{"formula": "rock-salt LaAs", "sg": "Fm-3m", "measured": "volume 28.72 Å³/atom (diffraction)", "xc": "GGA-PBEsol", "atomic volume [Å³ per atom]": 29}
{"formula": "CdAlInSe4", "sg": "I-4, #82", "xc": "PET-OMAD-S (machine-learned potential)", "incompressibility [GPa]": 32}
{"formula": "Ti2HfCN2", "sg": "I4mm", "xc": "LDA", "mean density of states in a window of roughly ±0.2 eV centred on E_F [states/eV per atom]": 0.312}
{"formula": "Ta2WCN2", "sg": "P-6m2, #187", "xc": "r²SCAN", "atomic volume [Å³ per atom]": 11}
{"formula": "w-BN", "case": "[11-20]–[0001] shear strain: +0.75%", "measured": "BN (hexagonal (h-BN), P63/mmc): smallest direct gap 6.4 eV (film, 300 K, photocurrent spectroscopy)", "xc": "WC", "calculated direct gap E_g,dir [eV]": 8.229}
{"formula": "NaCl", "measured": "NaCl (Fm-3m): highest zone-centre phonon 164 cm⁻¹ (film, far-infrared transmission)", "xc": "GGA-PBEsol", "remark": "without LO-TO splitting", "highest Γ-point phonon frequency [cm⁻¹]": 169}
{"formula": "fluorite-type LaH2", "sg": "Fm-3m, #225", "case": "+3% biaxial strain in (001), no Poisson relaxation", "measured": "unstrained LaH2 (Fm-3m): resistivity 30 μΩ cm (295 K)", "xc": "r²SCAN", "min. optical phonon freq. at Γ (imag. as negative) [cm⁻¹]": 739.5, "phonon-induced electrical resistivity parallel to the basal plane at 300 K [μΩ·cm]": 26.69, "300 K lattice-scattering resistivity along c [μΩ·cm]": 24.69, "λ_e-ph": 0.284, "electronic mean free path at T = 300 K [nm]": 7.056}
{"formula": "CuRhAl2", "sg": "P4/mmm, #123", "xc": "MACE-MPA-0 (machine-learned potential)", "formation energy per atom [eV atom⁻¹]": -0.7}
{"formula": "YOs2Si2", "sg": "I4/mmm", "xc": "PET-MAD-S 1.6 (machine-learned potential)", "atomic volume [Å³ per atom]": 17}
{"formula": "CdTe", "measured": "volume 34.01 Å³/atom (diffraction)", "xc": "GGA-PBEsol", "atomic volume [Å³ per atom]": 34}
{"formula": "ZrSiC2", "sg": "P3m1, #156", "xc": "TPSS", "formation energy per atom [eV atom⁻¹]": -0.1}
{"formula": "GaInBP3", "sg": "P3m1, #156", "xc": "GGA-PBEsol", "remark": "without LO-TO splitting", "highest Γ-point phonon frequency [cm⁻¹]": 719}
{"formula": "B1 LuN", "xc": "GGA-PBE", "mean density of states in a window of roughly ±0.2 eV centred on E_F [states/eV per atom]": 0.028}
{"formula": "TiWMoNi", "sg": "F-43m", "xc": "PET-OMat-S (machine-learned potential)", "formation energy per atom [eV atom⁻¹]": -0.1}
{"formula": "Pd2GeSi", "sg": "P4/mmm, #123", "xc": "GGA-PBEsol", "second-order elastic constant C33 [GPa]": 124.2, "second-order elastic constant C44 [GPa]": 1.66, "intraband plasma frequency ω_p (isotropic average) [eV]": 6.830, "basal-plane Drude plasma energy ħω_p [eV]": 6.718, "c-axis Drude plasma frequency [eV]": 7.050, "direction-averaged ρλ [10⁻¹⁶ Ω m²]": 8.278}
{"formula": "rock-salt ZnO", "sg": "Fm-3m", "measured": "ZnO (hexagonal): band gap 3.3 eV (298 K, direct, approximate)", "xc": "optB88-vdW", "calculated band gap [eV]": 1.0}